When tetragonal MoSrS4 in #141 (under biaxial strain of +3% in the (001) plane) is calculated with HSE06, the volume is 30.8 Å³ per atom. Measurements on unstrained Pd2Si (P-62m) find a volume of 13.94 Å³/atom (diffraction). When Pd2Si in P-62m (-0.75% uniaxial strain along [11-20]) is calculated with LDA, the volume is 13.5 Å³ per atom. We ran SevenNet-0 (machine-learned potential) on tetragonal BiAlCo2Ta2 in #122 and found that its volume is 17.3 Å³ per atom. We ran PBEsol on monoclinic Sn2CuSb3 in #8 (under biaxial strain of -0.5% in the (001) plane) and found that its volume is 30.8 Å³ per atom.